First-principles data

Within AM05, chromium germanide (Cr₃Ge) (space group #223) is found to have a DOS within ~0.4 eV of E_F of 0.749 states/eV per atom.
RbAlPH(112̄0) (space group #186) (5.9 Å film) was studied in PBEsol, where its calculated minimum direct band gap equals 1.068 eV.
intermetallic Zr₂Sn (space group #62) was studied in PET-MAD-S 1.6 (machine-learned potential), where its ΔE_f equals -0.54 eV/atom.
GdFeO3-type BiMnO₃(001) (8.1 Å film) was studied in HSE06 (remark: doubtful), where its calculated bandgap equals 1.44 eV. When bulk BiMnO3 (monoclinic distorted perovskite, C2/c) is measured, the band gap is 0.9 eV (powder, soft X-ray emission and absorption).
A (100)-oriented surface of strontium oxide (SrO₂) (space group #63) (7.7 Å film) was studied in EV93, where its IP equals 3.54 eV.
Within PBEsol, tungsten aluminum oxide (WAlO₄) (space group #88) is found to have a ΔE_f of -2.46 eV/atom.
Within HSE06, Zr₂Ir₂SiGe (space group #31) is found to have an isotropic aggregate V_S of 3.209 km/s and an elastic Debye temperature θ_D of 419.6 K.
Within r2SCAN, a neutral Ni interstitial (Niᵢ) in nickel silver telluride (Ni₂AgTe₃) (space group #164) (36-atom cell) is found to have a DOS within ~0.4 eV of E_F of 0.358 states/eV per atom.
Within HSEsol, intermetallic TaNi₆Cu₅(001) (space group #10) (12.2 Å film) is found to have a work function φ of 4.75 eV.
Within PBEsol+DMFT, Mn on the Ir site (MnIr) (next to 12 Ir) in intermetallic Ir₇Ni (space group #225) (1 in 28) is found to have a max. long-lived d moment (PM state) of 2.239 Bohr magnetons and a max. d-shell μ_inst of 2.874 Bohr magnetons.
Within r²SCAN+rVV10, a neutral Mn-on-Y antisite in monoclinic Mn1 Ni1 O6 Y2 (space group C2/m, No. 12) (supercell size: 40 atoms, reference: pure elements) is found to have a formation enthalpy of 5.86 eV.
Within OFR2, Ca2La2Ir8As5P3 (space group Imm2) is found to have a calculated bandgap of 0.00 eV.
Within PBEsol, Cs₂MnFeC₆N₆ (space group #139) is found to have a DOS within ~0.4 eV of E_F of 0.266 states/eV per atom, a degree of spin polarisation around E_F of -90.58 % and a largest local magnetic moment (spin contribution) of 0.761 Bohr magnetons.
Within LDA, intermetallic SrPtIn(101̄0) (space group #189) (6.6 Å film) (remark: doubtful: it includes the strain energy of another functional's geometry) is found to have a surface energy σ of 1.06 J/m2.
GaIn₄As₂Sb₃ (space group #8) was studied in r2SCAN, where its unit cell dimension a equals 7.682 angstrom, its lattice constant b equals 4.475 angstrom, its unit cell dimension c equals 18.38 angstrom, its mass density equals 5.540 g/cc, its mean nearest-neighbour distance equals 2.674 angstrom and its avg. distance from As to its 4 NNs equals 2.683 angstrom.
CdInSbS(112̄0) (space group #160) (8.8 Å film) was studied in HSEsol, where its calculated minimum direct band gap equals 1.759 eV.